Calculated properties

WMoSe4 (space group Pmma), sheet, 1 layer by DFT (LDA) => ionization potential (IP) 5.45 eV
BiSbSTe2 (space group R3m), sheet, 2 layers by revPBE+D3 (remark: doubtful) => ionization potential (IP) 6.13 eV
monoclinic ordered Sb<sub>2</sub>Se<sub>1.5</sub>Te<sub>1.5</sub> (space group C2/m), isolated sheet, 2 layers by PBE+D3(BJ) => ionization potential (IP) 4.87 eV
rhombohedral BiInSe<sub>2</sub>Te (space group R3m), isolated sheet, 2 layers by DFT-HSE06 (remark: doubtful) => ionization potential (IP) 5.71 eV
zircon-type HfSiO<sub>4</sub>, (110) facet, 7.0 Å film by DFT (LDA) => ionization potential (IP) 8.09 eV
2H-SnS<sub>2</sub> (space group P-3m1), isolated sheet, 5 layers by PBE+D3 => ionization potential (IP) 6.71 eV [measured: SnS2 (P-3m1): ionisation energy = 6.44 eV (single crystal, 300 K, slight surface contamination, possible band bending, XPS)]
MgZnTe2 (space group R3m), (11-20) surface, 6.6 Å film by HSE06@PBE => ionization potential (IP) 5.91 eV
Rb2SnF6 (space group P-3m1), (10-10) surface, 10.7 Å film by DFT-PBE => ionization potential (IP) 7.44 eV
wurtzite AlP, (11-20) facet, 9.7 Å film by PBE+D3 => ionization potential (IP) 5.69 eV
trigonal ordered Cd<sub>0.5</sub>Zn<sub>0.5</sub>S (space group P3m1), (11-20) facet, 3.9 Å film by WC => ionization potential (IP) 6.22 eV
trigonal ordered InSe<sub>0.5</sub>S<sub>0.5</sub> (space group P-3m1), isolated sheet, 3 layers by revPBE+D3(BJ) (remark: doubtful) => ionization potential (IP) 5.55 eV
Sn3SiS4Se4, sheet by DFT-PBE (remark: doubtful) => ionization potential (IP) 6.25 eV
zinc-blende AlAs (space group F-43m), (110) surface, 8.1 Å film by DFT-HSE06 => ionization potential (IP) 5.85 eV [measured: AlAs (F-43m): ionisation energy = 6 eV]
monoclinic ordered WS<sub>0.5</sub>Se<sub>1.5</sub> (space group P2/m), isolated sheet, 2 layers by PBE+D3(BJ) => ionization potential (IP) 5.24 eV
GeSb<sub>2</sub>Se<sub>2</sub>Te<sub>2</sub>, isolated sheet by RPBE (remark: doubtful) => ionization potential (IP) 5.71 eV
valentinite (Sb<sub>2</sub>O<sub>3</sub>), (001) facet, 8.1 Å film by DFT-PBEsol => ionization potential (IP) 5.78 eV
orthorhombic ordered KCl<sub>0.6</sub>Br<sub>0.4</sub> (space group Immm), (100) facet, 9.0 Å film by DFT-PBE => ionization potential (IP) 5.47 eV
rock-salt BaS, (110) facet, 8.9 Å film by DFT (LDA) => ionization potential (IP) 4.09 eV [measured: BaS (cubic, Fm-3m): ionisation energy = 4.9 eV (298 K, photoelectric threshold)]
tetragonal Li<sub>3</sub>Cl<sub>2</sub>I (space group I4/mmm), (100) facet, 3.9 Å film by DFT-HSE06 => ionization potential (IP) 6.11 eV
ZrGeO4 (space group I41/a), (001) surface, 7.9 Å film by WC => ionization potential (IP) 7.31 eV
1T-PtSe2 (space group P-3m1), sheet, 2 layers by rev-vdW-DF2 => ionization potential (IP) 4.93 eV
rhombohedral CdCl<sub>2</sub> (space group R-3m), isolated sheet, 1 layer by r²SCAN+D3(BJ) => ionization potential (IP) 8.38 eV
AlN, (0001) film, about 15 Å thick by r²SCAN+D3(BJ) => ionization potential (IP) 5.40 eV
trigonal Sn<sub>2</sub>GeSeTe<sub>2</sub> (space group P3m1), (11-20) facet, 6.5 Å film by DFT-PBEsol => ionization potential (IP) 4.78 eV
skippenite (Bi2Se2Te) (space group R-3m), sheet, 2 layers by PBEsol+D3 => ionization potential (IP) 5.53 eV
alpha-cristobalite SiO2 (space group P41212), (001) surface, 5.3 Å film by WC => ionization potential (IP) 7.74 eV [measured: SiO2 (amorphous): ionisation energy = 9.4 eV]
trigonal Ga<sub>5</sub>AlN<sub>6</sub> (space group P31m), (10-10) facet, 4.8 Å film by PBEsol+D3(BJ) => ionization potential (IP) 5.45 eV
rhombohedral HgZnSSe (space group R3m), (11-20) facet, 8.1 Å film by DFT-PBEsol => ionization potential (IP) 5.72 eV
cubic Cs<sub>2</sub>ZrI<sub>6</sub>, (111) facet, 6.7 Å film by DFT-r2SCAN => ionization potential (IP) 6.00 eV
orthorhombic ordered ZnS<sub>0.8</sub>Se<sub>0.2</sub> (space group Imm2), (100) facet, 3.8 Å film by DFT-r2SCAN => ionization potential (IP) 6.28 eV
β-Sn<sub>3</sub>N<sub>4</sub>, (0001) facet, 8.6 Å film by DFT-PBEsol => ionization potential (IP) 5.79 eV [measured: Sn3N4 (Fd-3m): ionisation energy = 5.9 eV (film)]
zinc-blende Si<sub>0.5</sub>Ge<sub>0.5</sub>, (110) facet, 21.5 Å film, hydrogen-capped by DFT-PBE => ionization potential (IP) 4.42 eV